Calculated properties

SnSi4 (space group R3m), (0001)-plane biaxial strain: +1.2% by DFT-HSE06 -> calculated Eg^dir 0.798 eV
SnSb (space group P4/mmm) by WC -> atomic volume 28.8 A^3/atom [observed: SnSb (Fm-3m): volume 28.79 Å³/atom (diffraction)]
CoIn3 (space group P4_2/mnm) by DFT-PBE -> atomic volume 21.1 A^3/atom [observed: volume 20.70 Å³/atom (diffraction)]
PdNi3Ge2Si2 (space group Pm), -3% uniaxial strain parallel to [100] by DFT-PBE -> lattice parameter a 5.236 Å, b-axis lattice constant 3.503 Å, c-axis lattice parameter 5.937 Å, ρ_calc 7.381 g/cm^3, average nearest-neighbor distance 2.343 Å, min. Ni–1NN distance 2.304 Å
GeTiO3 (space group Amm2) by GW (G0W0 from PBEsol) -> calculated band-gap energy 3.68 eV
In2GaAlP4 (space group Pmm2) by r²SCAN0 -> calculated band-gap energy 2.94 eV [observed: Al0.25Ga0.25In0.5P (alloy, F-43m): band gap 2.25 eV (disordered alloy, at direct-indirect crossover composition)]
Pb2Ge2Se3Te3 (space group Cm), same cell size and shape as Pb2Si2Se3Te3 by rVV10 -> D(E) averaged from about 0.2 eV below to about 0.2 eV above EF 0.523 states/eV per atom
GaTe, isolated sheet, both in-plane lattice constants changed by -0.75% by DFT-PBE -> lowest optical-branch frequency at the BZ center (negative for an imaginary mode) 43.36 cm⁻¹